DFT results

| Crystal | Space group | experiment | Theory | Remark | Result |
|---|---|---|---|---|---|
| cubic scandium oxide | #206 | - | revTPSS | - | elastic constant C33 272 GPa; elastic constant C44 87.5 GPa; elastic constant C66 87.5 GPa |
| Mn3Al2Si3O12 | Ia-3d | - | DFT-PBEsol | - | calculated least direct gap 2.39 eV |
| MgIn2S4 | Imma | - | r²SCANh | in the model cell's axes, which needn't be the real crystal's | elastic constant C11 133 GPa; elastic constant C12 38.6 GPa; elastic constant C13 66.2 GPa; elastic constant C33 99.9 GPa; elastic constant C44 43.4 GPa; elastic constant C66 16.8 GPa |
| C15 ZrMo2 | Fd-3m | bulk modulus 200.4 GPa (C15 Laves, polycrystal, sample with 5% Mo, corrected for porosity, ultrasonic pulse-echo) | B3LYP | - | bulk modulus 194 GPa |
| hexagonal holmium manganite | #185 | optical gap 1.35 eV (powder, absorption edge) | r²SCAN+D4 | 4f levels left out | calculated band gap 1.01 eV |
| hafnium germanate | #88 | - | rVV10 | - | formation energy -2.73 eV per atom |
| spinel zinc chromite | - | - | r²SCAN+D3 | - | elastic constant C33 282 GPa; elastic constant C44 89.5 GPa; elastic constant C66 89.5 GPa |
| bixbyite gadolinium oxide | - | - | B3LYP | - | spin moment of Gd 6.87 μB |
| K3Cr2P3S12 | #14 | - | r²SCAN+D3 | - | lattice constant a 9.696 Å; lattice constant b 11.966 Å; lattice constant c 19.281 Å; cell angle β 113.64 degrees |
| YGa2 | #191 | a = 4.217, c = 4.111 Å (diffraction) | DFT-PBEsol | - | lattice constant a 4.169 Å; lattice constant c 4.027 Å |
| FeSi-type PtAl | - | formation enthalpy -47.95 kcal/mol (298 K) | DFT-HSE06 | - | formation energy -1.22 eV per atom |
| ordered Mg0.75Cd0.25 | #194 | a = 6.27 Å (Ni3Sn type) | PBE0 | - | lattice constant a 6.306 Å; lattice constant c 5.071 Å |
| B2 HfCo | - | a = 3.165 Å (primitive cubic, powder, mechanically alloyed) | AM05 | - | lattice constant a 3.104 Å |
| rock-salt cerium monosulfide | - | - | vdW-DF3-opt2 | - | net magnetic moment 0.00 μB per atom |
| rubidium cobalt fluoride | #221 | - | LAK | - | calculated band gap 2.02 eV |
| full-Heusler LiPd2Ge | - | Debye temperature 244 K (from the heat capacity's T³ term, on a polycrystal) | rVV10 | - | longitudinal speed of sound 4.21 km/s; transverse speed of sound 1.76 km/s; Debye temperature 226 K |